Calculated properties

Q: What does B3LYP give for KSb [P21/c] (on the r2SCAN+rVV10 structure)?
A: The calculated band gap Eg is 1.66 eV.
Experiment gives KSb (P21/c) a band gap of 0.9 eV.

Q: What does r²SCANh give for β-Mo2Bi2O9?
A: The calculated band gap Eg is 3.76 eV.
Experiment gives it an optical gap of 2.7 eV (direct transition assumed, diffuse reflectance Tauc plot).

Q: What does G₀W₀@PBE give for 2H-WSe2 [P63/mmc] (on the r2SCAN+rVV10 structure)?
A: The calculated band gap Eg is 1.39 eV.
Measurements on WSe2 (P63/mmc) find a band gap of 1.3 eV (2H, time-resolved ARPES).

Q: What does optB86b-vdW give for Ca3Ga3TaSi2O14 [P321]?
A: The calculated band gap Eg is 4.04 eV.

Task: estimate the r²SCANh result for SrHI3O9 [P2_1/c] (r²SCAN-relaxed geometry).
Answer: calculated band gap Eg 4.45 eV

Task: estimate the r²SCAN0 result for tetragonal Na3PS4 [P-421c].
Answer: calculated band gap Eg 4.41 eV
Measurements on it find a band gap of 4.05 eV (powder, UV-vis diffuse reflectance).

Q: What does r²SCAN+rVV10 give for chalcopyrite CuGaSe2 [I-42d]?
A: The calculated band gap Eg is 0.60 eV.
Measurements on it find a band gap of 1.66 eV (chalcopyrite).

Q: What does rVV10 give for antifluorite Rb2S [Fm-3m]?
A: The calculated band gap Eg is 1.61 eV.